Comparing methods with experiment: volume

Cs3Mo2O7Br (P63/mmc): lab: 22.49 Å³/atom (293 K, diffraction) | calculated: r2SCAN meta-GGA 22.88 Å³/atom
Rh4Pb5 (Fmmm): lab: 20.69 Å³/atom (diffraction) | calculated: r2SCAN meta-GGA 21.2 Å³/atom
C4H4Cl6Ga2N2 (P21/c): lab: 18.30 Å³/atom (123 K, diffraction) | calculated: r2SCAN+rVV10 17.86 Å³/atom
TmN (Fm-3m): lab: 13.90 Å³/atom (diffraction) | calculated: PET-OMat-S (machine-learned potential) 13.93 Å³/atom; GGA-PBE 14.05 Å³/atom; r2SCAN meta-GGA 13.68 Å³/atom
C8H12O4 (P-1): lab: 9.38 Å³/atom (diffraction); 8.70 Å³/atom (296 K, diffraction) | calculated: r2SCAN+rVV10 8.11 Å³/atom
NiSn (P63/mmc): lab: 18.18 Å³/atom (diffraction) | calculated: DFT-LDA 16.33 Å³/atom; HSE06 hybrid DFT 16.89 Å³/atom; r2SCAN meta-GGA 17 Å³/atom
NaBa3Ir2O9 (P63/mmc): lab: 14.50 Å³/atom (diffraction) | calculated: r2SCAN meta-GGA 14.46 Å³/atom
C4HF3N2O (P21/c): lab: 11.40 Å³/atom (120 K, diffraction) | calculated: r2SCAN+rVV10 10.79 Å³/atom
trigonal weberite Na2MnGaF7: lab: 13.00 Å³/atom (diffraction) | calculated: r2SCAN+U 12.88 Å³/atom
C2H3CuO2 (P21/m): lab: 9.88 Å³/atom (213 K, diffraction) | calculated: r2SCAN+rVV10 9.09 Å³/atom
UNTe (P4/nmm): lab: 19.16 Å³/atom (diffraction); 19.60 Å³/atom (diffraction) | calculated: r2SCAN meta-GGA 21.89 Å³/atom; GGA-PBE 21.16 Å³/atom; r2SCAN+rVV10 20.39 Å³/atom
beta-K2Te2 (P63/mmc): lab: 42.70 Å³/atom (diffraction) | calculated: r2SCAN+rVV10 40.6 Å³/atom
Yb5Co4Si14 (P21/c): lab: 15.66 Å³/atom (diffraction) | calculated: r2SCAN meta-GGA 15.92 Å³/atom
C20H20N2O6 (P-1): lab: 9.17 Å³/atom (150 K, diffraction) | calculated: r2SCAN+rVV10 8.6 Å³/atom
spinel Yb2CdSe4: lab: 27.36 Å³/atom (diffraction) | calculated: r2SCAN+rVV10 27.65 Å³/atom
Tl2MoO4 (P-3m1): lab: 19.68 Å³/atom (350 K, diffraction) | calculated: GGA-PBE 21.32 Å³/atom